{"formula": "manganese bismuth telluride (Bi₂MnTe₄)", "sg": "R3̄m", "xc": "HSE06", "computed band gap [eV]": 1.13, "experimental value": "band gap = 0.17 eV (single crystal, 30 K, infrared interband onset)"}
{"formula": "As3 In1 Rh4", "sg": "Imm2", "xc": "r2SCAN, at 300 K with vibrations", "volume at 300 K with vibrations by r2SCAN [Å³ per atom]": 16.57}
{"formula": "Al1 Cd2 Cu1 Te4", "sg": "I4̄2m", "xc": "AFQMC on cohesion (with the RPA's size correction)", "cohesive energy by AFQMC [eV per atom]": 2.87, "share of the cohesive energy that comes from correlation [%]": 46}
{"formula": "K2C3O3N3H", "sg": "Cmcm", "xc": "diffusion Monte Carlo on cohesion (with LDA's fixed nodes)", "cohesive energy by diffusion Monte Carlo [eV per atom]": 5.11}
{"formula": "C2 Ta2 Ti1", "sg": "C2/c", "xc": "r2SCAN", "volume [Å³/atom]": 12.7}
{"formula": "Mn1 Na1 O4 V1", "sg": "Pnma", "xc": "r2SCAN+U", "computed band gap [eV]": 2.55}
{"formula": "La2 Se1 Sn1", "sg": "R3̄m", "xc": "HSE06", "computed band gap [eV]": 0.00}
{"formula": "Se4 Zr3", "sg": "Cmmm", "xc": "the RPA on formation and cohesion (on r2SCAN's orbitals)", "cohesive energy by the RPA [eV per atom]": 5.36}
{"formula": "Hf4 Tc1 Zn3", "sg": "P4/mmm", "xc": "r2SCAN", "density [g/cm³]": 11.90, "energy above competing phases [meV/atom]": -1, "cohesive energy [eV/atom]": 4.91, "states at Fermi level [per eV per atom]": 0.33}
{"formula": "As4 Cu6 Sr1", "sg": "P6̄m2", "xc": "optB86b-vdW", "volume [Å³/atom]": 16.1}
{"formula": "lizardite-1T (Mg₃Si₂O₅(OH)₄)", "xc": "r2SCAN", "density [g/cm³]": 2.58, "energy above competing phases [meV/atom]": -10, "cohesive energy [eV/atom]": 5.17, "experimental value": "density = 2.57 g/cm³ (lizardite, average specific gravity of natural mineral)"}
{"formula": "elemental manganese (Mn)", "sg": "I4̄3m", "xc": "r2SCAN", "largest atomic moment [μB]": 3.93, "magnetisation [T]": 0.301, "size of the spin polarisation at Fermi level [%]": 14, "experimental value": "ordered moment = 0.6 μB (for Mn)"}